Computed values

With GGA-PBEsol, we obtain for O5Ta2 [No. 59] (10 GPa) a mean atomic volume of 13.3 Å³ per atom. In experiments on O5Ta2 (Pmmm) at ambient pressure, the volume is 12.73 Å³/atom (diffraction).